{"compound": "Ta₆Mn₄CoPd", "space_group": "I4/mmm", "method": "optB88-vdW", "magnetic moment per atom [μ_B/atom]": 0.14}
{"compound": "ordered GaTe₀.₇₅Se₀.₂₅", "space_group": "P3m1", "system": "+0.75% shear strain between [0001] and [11-20]", "method": "TASK", "theoretical Eg [eV]": 1.35}
{"compound": "Pt₆SnPb₅", "space_group": "R32", "system": "-2.25% biaxial strain in the (0001) plane", "method": "DFT (PBEsol)", "remark": "without LO-TO splitting", "top zone-centre optical mode [1/cm]": 176}
{"compound": "Sn3S2Se4", "space_group": "P3m1", "method": "DD-RSH-CAM", "theoretical Eg (direct) [eV]": 1.871}
{"compound": "Ta₃C₂", "space_group": "P4/mbm", "method": "PET-OMat-S (machine-learned potential)", "atomic volume [Å^3/atom]": 12.2}
{"compound": "CaNiPd", "space_group": "Imma", "method": "PET-OMat-S (machine-learned potential)", "VRH shear modulus G [GPa]": 39.58, "VRH Young's modulus [GPa]": 103.7, "Voigt-Reuss-Hill Poisson ratio ν_VRH": 0.310, "polycrystalline P-wave velocity [km/s]": 4.679, "vt (polycrystal) [km/s]": 2.457, "Debye temperature from elastic constants [K]": 316.2}
{"compound": "magnesium indium sulfide", "space_group": "P-42m", "method": "r²SCAN+D3(BJ)", "atomic volume [Å^3/atom]": 24.8, "experiment": "MgIn2S4 (Fd-3m): volume 21.80 Å³/atom (diffraction)"}
{"compound": "RbAlAsH", "space_group": "P3m1", "method": "optPBE-vdW", "CBM effective mass [mₑ]": 0.17}
{"compound": "SrMgAg₂In₂", "space_group": "P-3m1", "system": "+3% shear strain between [1-100] and [0001]", "method": "DFT (PBEsol)", "frequency of the lowest Γ-point optical mode (negative values denote imaginary frequencies) [1/cm]": 50.97}
{"compound": "Al4Ga", "space_group": "I4/m", "method": "hybrid DFT (HSE06)", "remark": "without LO-TO splitting", "top zone-centre optical mode [1/cm]": 282}
{"compound": "TaVPt₆", "space_group": "Cmmm", "method": "PBEsol+DMFT", "long-time d-shell moment in the paramagnet (maximum over sites) [Bohr magnetons]": 0.698, "maximum short-time (τ = 0) d-shell moment [Bohr magnetons]": 2.002, "mass enhancement m*/m": 1.342}
{"compound": "V₆PtMg", "space_group": "Pm-3", "method": "MS-PBEl", "atomic volume [Å^3/atom]": 14.1}
{"compound": "Pt₃AuAl₈", "space_group": "Pm-3m", "method": "r²SCAN+rVV10", "atomic volume [Å^3/atom]": 17.3}
{"compound": "vacancy-ordered double perovskite cesium hexaiodotellurate", "method": "hybrid DFT (HSE06)", "theoretical Eg (direct) [eV]": 2.334}
{"compound": "BaAlGaO₄", "space_group": "Cc", "method": "r²SCAN+D4", "mean electronic dielectric constant ε∞": 3.027, "static refractive index n(0) averaged over directions": 1.740}
{"compound": "SmYO₂Br₂", "space_group": "Imma", "system": "+1% biaxial strain in the (001) plane, other dimensions held", "method": "rVV10", "magnetic moment per atom [μ_B/atom]": 0.83}
{"compound": "BaSiP₂O₈", "space_group": "C2/m", "system": "at 6 GPa", "method": "DFT (r2SCAN)", "atomic volume [Å^3/atom]": 11.7}
{"compound": "NbNiCuAl", "space_group": "F-43m", "method": "DFT (PBEsol)", "atomic volume [Å^3/atom]": 13.4}
{"compound": "TiPt6Pd", "space_group": "P4/mmm", "system": "at 10 GPa", "method": "DFT (r2SCAN)", "atomic volume [Å^3/atom]": 14.6}
{"compound": "TlCu₃O₂", "space_group": "P2", "system": "at 10 GPa", "method": "DFT (PBEsol)", "atomic volume [Å^3/atom]": 12.7}
{"compound": "HfZr₂PbO₈", "space_group": "I-42m", "method": "DFT (PBEsol)", "atomic volume [Å^3/atom]": 11.5}
{"compound": "BaPt₂In₂", "space_group": "I4/mmm", "system": "at 3 GPa", "method": "DFT-LDA", "atomic volume [Å^3/atom]": 22.5}
{"compound": "FeCoNi2", "space_group": "P4/mmm", "system": "-2% biaxial strain in the (001) plane", "method": "hybrid DFT (HSE06)", "frequency of the lowest Γ-point optical mode (negative values denote imaginary frequencies) [1/cm]": 198.7}
{"compound": "W₂IrNi", "space_group": "Pmm2", "system": "+3% uniaxial strain along [100], other dimensions held", "method": "DFT (r2SCAN)", "remark": "without LO-TO splitting", "top zone-centre optical mode [1/cm]": 217}